ZrSi3Ge4 (Cm) by GGA-PBE => cell volume per atom 19 Å³/atom
B2 RuAl (Pm-3m) by revPBE => cell volume per atom 14 Å³/atom; vs observed: volume = 13.39 Å³/atom (diffraction)